At the DFT (PBE) level, BaSrMn2O6 [P-6m2] (ε_[1-100] = +2.4%, uniaxial) (remark: not the ground state) shows a highest spin moment of any atom of 2.723 Bohr magnetons, an E_strained − E_unstrained of 2.458 meV/atom and a stress along the uniaxial loading direction (positive for tension) of 2.522 GPa.
At the DFT-LDA level, Ag2Cu3AuSn2 [Pm] (-0.5% equibiaxial strain in (001)) shows a near-Fermi-level density of states (DOS, window half-width ≈ 0.2 eV) of 0.266 states/eV per atom, an E_strained − E_unstrained of 0.353 meV/atom and a mean in-plane stress (negative in compression) of -0.685 GPa.
According to MACE-MPA-0 (machine-learned potential), ScTaReZn [F-43m] (remark: without LO-TO splitting) has a highest phonon wavenumber at q = 0 (without LO–TO splitting) of 219 1/cm.
At the PET-OMat-S (machine-learned potential) level, Co3NiSi8 [Pm-3m] shows a V/N of 13 Å³/atom.
At the PET-OMat-S+D3(BJ) (machine-learned potential) level, Sn2PtSe6 [P-3m1] (at p = 3 GPa) shows a V/N of 22 Å³/atom.
According to DFT-LDA, PbOS [P4/nmm] (at the lattice parameters of MoOS) has a near-Fermi-level density of states (DOS, window half-width ≈ 0.2 eV) of 0.536 states/eV per atom.
According to vdW-DF2, SiO2 [P6222] (+0.5% uniaxial strain along [0001]) has an E_strained − E_unstrained of 0.095 meV/atom and a stress along the uniaxial loading direction (positive for tension) of 0.441 GPa.
According to SevenNet-0 (machine-learned potential), Hg2SSe [Cm] has a lowest ω_opt(Γ) (< 0 if imaginary) of 17.13 1/cm.
According to DFT (PBEsol), Ba2TiSnO6 [P4/mmm] (under uniaxial strain of +1.5% in the [100] direction, other dimensions fixed) has a calculated direct gap Eg,dir of 2.034 eV.
At the DFT (PBEsol) level, HfGeSi4P8 [I-4] shows a density ρ of 4.008 g/cm^3, a mean nearest-neighbor separation of 2.286 Å, an a-axis lattice constant of 8.630 Å, a c-axis length of 6.802 Å and an average first-shell bond length around the P site of 2.318 Å.
At the PET-OMAD-S (machine-learned potential) level, rock-salt ZnTe (remark: without LO-TO splitting) shows a highest phonon wavenumber at q = 0 (without LO–TO splitting) of 85 1/cm. In experiments on ZnTe (zinc blende, F-43m), the highest zone-centre phonon is 177 cm⁻¹ (single crystal, 300 K, off-resonance Raman).
According to DFT-LDA, SrCu2O3 [Cmmm] (at p = 1.5 GPa) has a near-Fermi-level density of states (DOS, window half-width ≈ 0.2 eV) of 0.297 states/eV per atom.
At the rSCAN level, MnAu2 [I4/mmm] (+2.4% equibiaxial strain in (001)) shows a calculated electronic band gap of 0.0 eV.
At the DFT (PBEsol) level, InH2F [P4/mmm] shows a V/N of 15 Å³/atom.
At the DFT (PBEsol) level, In5PAs2Sb2 [Cm] (-1.2% equibiaxial strain in (010)) shows a V/N of 30 Å³/atom.
According to PET-OMat-S (machine-learned potential), LiRhAl2 [Fm-3m] (+1% equibiaxial strain in (001)) has a V/N of 14 Å³/atom. Experimentally, unstrained LiRhAl2 (Fm-3m) has a volume of 13.35 Å³/atom (diffraction).